DFT results

r²SCAN+D3 run on half-Heusler HfPdSn [F-43m] finished: calculated band gap = 0.49 eV
HSE run on CeRhAs [Pnma] finished: formation enthalpy = -1.34 eV/atom
SCAN run on β-gallia finished: V/N = 10.5 A^3/atom [experiment: volume 10.44 Å³/atom (273 K, diffraction)]
OFR2 run on trimolybdenum heptaantimonide (Mo₃Sb₇) [Im3̄m, No. 229] finished: magnetic moment = 0.00 Bohr magnetons per atom
QSGW with the vertex run on chrysoberyl (beryllium aluminum oxide), on the r2SCAN structure finished: calculated smallest direct gap = 11.02 eV [experiment: band gap 9.0 eV (chrysoberyl, single crystal)]
vdW-DF3-opt2 run on Ba₃Bi₂O₉Te [P3̄c1, No. 165] finished: formation enthalpy = -2.12 eV/atom
PBE0 run on diamond (carbon) finished: elastic tensor component C33 = 1139 GPa, elastic tensor component C44 = 610 GPa, elastic tensor component C66 = 610 GPa [experiment: C44 577 GPa (cubic, single crystal)]
PBE0 run on aluminum triiodide (AlI₃) [P2₁/c, No. 14] finished: formation enthalpy = -0.80 eV/atom [experiment: formation enthalpy -303 kJ/mol (298 K)]
RPBE run on hexaindium heptasulfide (In₆S₇) [P2₁/m, No. 11] finished: calculated band gap = 0.63 eV [experiment: band gap 0.93 eV (optical band-edge spectroscopy)]
OFR2 run on orthorhombic zinc silicon nitride [Pna2₁, No. 33] finished: calculated smallest direct gap = 3.59 eV
vdW-DF-cx run on CeB6 [Pm-3m] finished: shear modulus (isotropic average) = 121 GPa, E (polycrystalline average) = 294 GPa, isotropic Poisson ratio ν = 0.219, elastic tensor component C11 = 488 GPa, elastic tensor component C12 = 17.2 GPa, elastic tensor component C13 = 17.2 GPa [experiment: C11 473 GPa (single crystal, 200 K, ultrasonic), C12 19 GPa (CsCl-type)]
GGA-PBE run on CoGa2O4 [Imma] finished: V/N = 10.6 A^3/atom
GGA-PBE run on chromium carbide Cr₂₃C₆ [Fm3̄m, No. 225] finished: V/N = 10.1 A^3/atom [experiment: volume 10.41 Å³/atom (diffraction)]
HSEsol run on Ag₈GeS₆ [Pna2₁, No. 33] finished: formation enthalpy = -0.23 eV/atom [experiment: formation enthalpy -287.9 kJ/mol (powder, 298 K, EMF with Ag4RbI5 solid electrolyte)]
r²SCAN+rVV10 run on diantimony pentoxide (Sb₂O₅) [C2/c, No. 15] finished: calculated band gap = 1.41 eV [experiment: Sb2O5 (phase not stated): band gap 3.0 eV (anodic passive film on the metal)]
r²SCANh run on monoclinic double perovskite NbO₆Sr₂Yb finished: local spin moment on Yb = 0.97 μB
r²SCAN+D3 run on 7M-calcium pyrotantalate finished: a = 12.682 Å, unit cell dimension b = 7.356 Å, cell length c = 42.363 Å, unit-cell angle β = 95.68 degrees
PBE+D3 run on sulvanite Cu₃S₄V [P4̄3m, No. 215] finished: formation enthalpy = -0.55 eV/atom
AM05 run on half-Heusler MnPtSn [F-43m] finished: a = 6.114 Å [experiment: a = 6.25 Å (cubic half-Heusler, 300 K, powder XRD)]
r²SCAN0 run on sodium trihydrogen selenite (NaH₃Se₂O₆) [P2₁/c, No. 14] finished: formation enthalpy = -1.06 eV/atom [experiment: formation enthalpy -1316.6 kJ/mol (single crystal, 298.15 K, solution/reaction calorimetry)]
r²SCAN+rVV10 run on AlLiO₆Si₂ [C2/c, No. 15] finished: bulk modulus B_0 = 151 GPa [experiment: bulk modulus 138.3 GPa (low-pressure clinopyroxene C2/c, single crystal, single-crystal X-ray diffraction compression)]
revTPSS run on B2 ZrCo [Pm-3m] finished: V/N = 15.9 A^3/atom [experiment: volume 16.29 Å³/atom (diffraction)]
GGA-PBEsol run on copper cadmium titanium oxide Cu₃CdTi₄O₁₂ [Im3̄, No. 204] (remark: in its own antiferromagnetic order) finished: magnetic moment = 0.00 Bohr magnetons per atom
OFR2 run on A15 triniobium germanide finished: magnetic moment = 0.00 Bohr magnetons per atom